formula  symmetry  case  theory  remark  highest-frequency Γ mode without LO–TO splitting [cm-1]  experiment
SnSbBr  P3m1  -  r²SCAN+rVV10  without LO-TO splitting  172  -
NiPd  P6̄m2  -  EAM (force field)  without LO-TO splitting  248  -
Ba₃CdSb₂O₉  P3̄m1  -  SevenNet-0 (machine-learned potential)  without LO-TO splitting  708  -
InAsO₄  P3₁21  -  MACE-MPA-0 (machine-learned potential)  without LO-TO splitting  875  -
B1 KCl  -  -  r2SCAN meta-GGA  without LO-TO splitting  147  highest zone-centre phonon = 145.4 cm⁻¹
RbKAl₂F₈  Cmmm  -  r²SCAN+rVV10  without LO-TO splitting  676  -
MnRhNiGe  F4̄3m  -  PET-OMat-S (machine-learned potential)  without LO-TO splitting  226  -
Pb5C4Ge  R3m  -  MACE-MPA-0 (machine-learned potential)  without LO-TO splitting  432  -
CaTi₂SnS₆  P4/mmm  -  PET-OMAD-S (machine-learned potential)  without LO-TO splitting  411  -
Fe₂CoPt₅  P4/mmm  -  EAM (force field)  without LO-TO splitting  227  -
PbTi₂ZrO₆  I4̄2m  -  MACE-MPA-0 (machine-learned potential)  without LO-TO splitting  555  -
MgCd₂HgS₄  Amm2  -  PET-MAD-S 1.6 (machine-learned potential)  without LO-TO splitting  328  -
WMoS₄  -  sheet, +2% uniaxial strain in its plane, at right angles to a shortest lattice vector  GFN1-xTB (tight binding)  without LO-TO splitting  428  -
wurtzite InSb  -  +1.6% biaxial strain in the (0001) plane  DFT (PBE)  without LO-TO splitting  159  unstrained InSb (zinc blende, F-43m): highest zone-centre phonon = 180 cm⁻¹ (Raman spectroscopy)
LiCaSb  P4/nmm  +1% biaxial strain in the (001) plane  DFT (PBEsol)  without LO-TO splitting  376  -
La2TiScO6  R-3  -  SevenNet-l3i5 (machine-learned potential)  without LO-TO splitting  611  -
Ni₃Pd  Pmm2  -  EAM (force field)  without LO-TO splitting  275  -
HfNF  F4̄3m  -  DFT (PBE)  without LO-TO splitting  532  -
Cs₂InBiF₆  Fm3̄m  -  DFT (PBEsol)  without LO-TO splitting  419  -
Sb₂STe₂  R3m  at 3 GPa  PBE+D3(BJ)  without LO-TO splitting  218  -
AuCu₉In₂  P3m1  -  SevenNet-l3i5 (machine-learned potential)  without LO-TO splitting  271  -
CaScSi  P4/nmm  -  MACE-MPA-0 (machine-learned potential)  without LO-TO splitting  245  -
tetragonal HfO₂  -  -  DFT (PBEsol)  without LO-TO splitting  680  HfO2 (P21/c): highest zone-centre phonon = 773 cm⁻¹ (Raman scattering)
Sc₂InN₃  P4/mmm  +1.5% uniaxial strain along [001]  r2SCAN meta-GGA  without LO-TO splitting  615  -